Computed values

Calculations on a neutral Te-on-Hg antisite (next to 4 S) in Cd3Hg2S4Te [Imm2] (30-atom cell, from the pure elements) with SevenNet-l3i5 (machine-learned potential) yield a formation energy of 1.29 eV. With r2SCAN meta-GGA, we obtain for neutral Sr_{i} in Mn2SrBaO5 [P4/mmm, #123] (calculated in a cell of 36 atoms) (remark: not the ground state) a largest atomic shift in the host crystal of 1.153 Å. With MS-PBEl, we obtain for CrZrGe [P-62m, #189] a DOS within ~0.2 eV of E_F of 0.429 states/eV per atom, a DOS spin polarization near E_F of 4.20 % and a maximum atom-resolved spin moment of 2.201 μ_B. With r2SCAN meta-GGA, we obtain for neutral Zn_{Sr} (7-fold site) in AlZn3Sr3 [P-1, #2] (calculated in a cell of 28 atoms) a DOS within ~0.4 eV of E_F of 0.611 states/eV per atom. Measurements on Pt3Fe (Pm-3m) find an ordered moment of 3.3 μB (for Fe, neutron diffraction). Calculations on Pt3Fe [P4/mmm, #123] with vdW-DF2 yield a DOS within ~0.4 eV of E_F of 0.963 states/eV per atom and a maximum atom-resolved spin moment of 3.209 μ_B. With WC, we obtain for Ru6Mo [C2/m, #12] a DOS within ~0.2 eV of E_F of 1.083 states/eV per atom. With rVV10, we obtain for neutral Ni_{Ir} in NiIrCa [C2/m, #12] (calculated in a cell of 36 atoms) a DOS within ~0.4 eV of E_F of 0.762 states/eV per atom. With HSE06 hybrid DFT, we obtain for the (100) surface of LaInOSe2 [P4/nmm] (8.2 Å film) a surface formation energy of 0.39 J/m^2. Calculations on the (001) surface of V2TiMoO8 [Immm] (9.8 Å film) with r2SCAN meta-GGA yield a DOS within ~0.2 eV of E_F of 0.259 states/eV per atom and a maximum atom-resolved spin moment of 1.409 μ_B. With r2SCAN+D3(BJ), we obtain for Cl_{S} in Ga4TeSe2S [P3m1, #156] (1 of 4 replaced) (remark: doubtful: the moment doesn't fit the electron count, so bands are partly filled on this k-mesh) a theoretical widest DOS gap near the Fermi level E_F of 0.447 eV and a theoretical gap between the highest occupied and lowest unoccupied levels of 0.000 eV. With r2SCAN+SOC, we obtain for Bi2AsTe [R-3m] (remark: doubtful) a DOS within ~0.2 eV of E_F of 0.511 states/eV per atom and a Fermi-surface average of v_F of 7.680 10⁵ m/s. With r2SCAN meta-GGA, we obtain for neutral V_{Mg} in TiZr2Mg2 [I4/mmm, #139] (calculated in a cell of 65 atoms) a DOS within ~0.4 eV of E_F of 0.720 states/eV per atom. Calculations on the (101) surface of Ni8Pt [I4/mmm, #139] (film 12.8 angstroms in thickness) with r2SCAN meta-GGA yield an avg. NN distance r_NN of 2.406 Å, a distance between the top and bottom atomic planes of the slab of 11.43 Å and a closest atom–atom distance of 2.342 Å. With r2SCAN meta-GGA, we obtain for Be_{Si} (12-fold site) in TiSi2 [C2/c, #15] (1 of 20 replaced) a ΔE_sub of -0.11 eV. Calculations on neutral V_{Ga} (12-fold site) in Ga5CoDy [P4/mmm, #123] (calculated in a cell of 28 atoms) with DFT (PBEsol) yield a DOS within ~0.4 eV of E_F of 0.999 states/eV per atom, a DOS spin polarization near E_F of -60.26 %, a net μ_spin per cell of 18.91 μ_B and a maximum atom-resolved spin moment of 4.748 μ_B. With AM05, we obtain for InGa2BAs4 [R3m] a DOS within ~0.4 eV of E_F of 0.039 states/eV per atom.